According to r²SCAN+rVV10, neutral V_O in monoclinic Sn₂OF₂ (space group C2/m) (30-atom cell) has a calculated largest spacing between adjacent energy levels near the Fermi level of 1.543 eV and a calculated ε(lowest unoccupied) − ε(highest occupied) of 1.543 eV. According to r²SCANh, Fe_Pt in tetragonal K₃PtH₅ (space group P4/mbm) (1 in 4) has a calculated largest spacing between adjacent energy levels near the Fermi level of 2.702 eV, a calculated ε(lowest unoccupied) − ε(highest occupied) of 2.702 eV, a total spin magnetic moment of the cell of 2 μB and a largest single-site spin moment (m_max) of 2.040 μB. When undoped ZnSe0.5Te0.5 (alloy, F-43m) is measured, the band gap is 2.3 eV. At the r²SCAN+rVV10 level, S_Te (site 3 of 4) in trigonal Zn₂SeTe (space group P3m1) (1 in 12) shows a calculated largest spacing between adjacent energy levels near the Fermi level of 1.050 eV and a calculated ε(lowest unoccupied) − ε(highest occupied) of 1.050 eV. At the DD-RSH-CAM level, Fe_Mn in triclinic MnSnF₆ (space group P1̄) (1 in 4) shows a calculated largest spacing between adjacent energy levels near the Fermi level of 6.393 eV, a calculated ε(lowest unoccupied) − ε(highest occupied) of 6.393 eV, a total spin magnetic moment of the cell of 1 μB and a largest single-site spin moment (m_max) of 4.569 μB. According to AK13, neutral V_S (site 3 of 5) in monoclinic MgZn₅S₅Se (space group Pm) (24-atom cell) has a calculated largest spacing between adjacent energy levels near the Fermi level of 2.517 eV and a calculated ε(lowest unoccupied) − ε(highest occupied) of 2.517 eV. At the HSE06 level, ZnGeO3 (space group Pnma) shows a calculated largest spacing between adjacent energy levels near the Fermi level of 3.970 eV and a calculated ε(lowest unoccupied) − ε(highest occupied) of 3.970 eV. According to HSE06, Br_S in tetragonal MgCd₂HgS₄ (space group I4̄2m) (1 in 16) has a calculated largest spacing between adjacent energy levels near the Fermi level of 2.021 eV and a calculated ε(lowest unoccupied) − ε(highest occupied) of 0.000 eV. At the PBEsol level, orthorhombic Rb₂RhCo₂S₄ (space group Fmmm) shows a calculated largest spacing between adjacent energy levels near the Fermi level of 0.349 eV and a calculated ε(lowest unoccupied) − ε(highest occupied) of 0.349 eV. Experiment gives undoped SrB4O7 (orthorhombic Pmn21) an optical gap of 10.33 eV (optical absorption edge). According to DD-r²SCANH, F_O (site 3 of 4) in orthorhombic strontium tetraborate (space group Pmn2₁) (1 in 28) has a calculated largest spacing between adjacent energy levels near the Fermi level of 5.203 eV, a calculated ε(lowest unoccupied) − ε(highest occupied) of 5.055 eV, a total spin magnetic moment of the cell of 1 μB and a largest single-site spin moment (m_max) of 0.227 μB. According to HSE06, Ag_Cd in monoclinic Cu₂CdGeS₃Se (space group Cm) (1 in 4) has a calculated largest spacing between adjacent energy levels near the Fermi level of 1.394 eV and a calculated ε(lowest unoccupied) − ε(highest occupied) of 0.000 eV. At the rMGGAC level, Si_B (site 2 of 2) in orthorhombic mercury tetraborate (space group Pmn2₁) (1 in 16) shows a calculated largest spacing between adjacent energy levels near the Fermi level of 3.871 eV and a calculated ε(lowest unoccupied) − ε(highest occupied) of 0.000 eV. When undoped Ta2O5 (phase not stated) is measured, the band gap is 4.0 eV (approximate). According to HSE06@PBE, neutral V_O (site 1 of 3) in orthorhombic tantalum pentoxide (space group Pbam) (28-atom cell) has a calculated largest spacing between adjacent energy levels near the Fermi level of 3.486 eV and a calculated ε(lowest unoccupied) − ε(highest occupied) of 1.169 eV. According to DSH+SOC, neutral V_Se (site 1 of 3) in monoclinic Pb₇S₂Se₅ (space group C2/m) (42-atom cell) has a calculated largest spacing between adjacent energy levels near the Fermi level of 0.205 eV and a calculated ε(lowest unoccupied) − ε(highest occupied) of 0.205 eV. At the r²SCANh level, neutral V_O (site 3 of 3) in monoclinic LaCuO₃ (space group P2₁/c) (40-atom cell) (remark: doubtful) shows a calculated largest spacing between adjacent energy levels near the Fermi level of 0.945 eV. According to DD-RSH-CAM, K substituting for Ba in NaBa3RuO6 (space group R-3c) (1 in 12) (remark: not the ground state) has a calculated largest spacing between adjacent energy levels near the Fermi level of 2.601 eV, a calculated ε(lowest unoccupied) − ε(highest occupied) of 0.378 eV, a total spin magnetic moment of the cell of 11 μB and a largest single-site spin moment (m_max) of 1.996 μB. According to r²SCAN+D3(BJ), neutral V_C in rhombohedral Y₂CI₂ (space group R3̄m) (35-atom cell) has a calculated largest spacing between adjacent energy levels near the Fermi level of 0.650 eV and a calculated ε(lowest unoccupied) − ε(highest occupied) of 0.000 eV.